Computed values

## orthorhombic TiV (Pmmn, no. 59)
PET-MAD-S 1.6 (machine-learned potential) results
polycrystalline shear modulus in the Voigt-Reuss-Hill approximation: 43.04 GPa
E_Hill: 114.8 GPa
isotropic Poisson ratio (VRH): 0.334
v_L (polycrystal): 5.639 km/s
aggregate shear-wave velocity V_S: 2.816 km/s
Debye temperature from elastic constants: 380.4 K
experiment: TiV (alloy, Im-3m): Debye temperature = 262 K (calorimetric, low-temperature specific heat)

## trigonal BeZnSeTe (P3m1, no. 156)
PET-MAD-S 1.6 (machine-learned potential) results
polycrystalline shear modulus in the Voigt-Reuss-Hill approximation: 31.06 GPa
E_Hill: 78.60 GPa
second-order elastic constant C11: 93.14 GPa
second-order elastic constant C12: 36.20 GPa
second-order elastic constant C13: 29.06 GPa
second-order elastic constant C33: 130.4 GPa

## cubic ZnCo2Te4 (Fd-3m, no. 227)
PET-OMat-S (machine-learned potential) results
polycrystalline shear modulus in the Voigt-Reuss-Hill approximation: 27.85 GPa
E_Hill: 72.66 GPa
second-order elastic constant C11: 91.67 GPa
second-order elastic constant C12: 46.98 GPa
second-order elastic constant C44: 32.27 GPa
isotropic Poisson ratio (VRH): 0.304

## trigonal PbAs2O6 (P-31m, no. 162), fixed HgAs2O6 cell
MACE-MPA-0 (machine-learned potential) results
polycrystalline shear modulus in the Voigt-Reuss-Hill approximation: 67.00 GPa
E_Hill: 177.4 GPa
second-order elastic constant C11: 315.6 GPa
second-order elastic constant C12: 142.7 GPa
second-order elastic constant C13: 118.1 GPa
second-order elastic constant C33: 188.3 GPa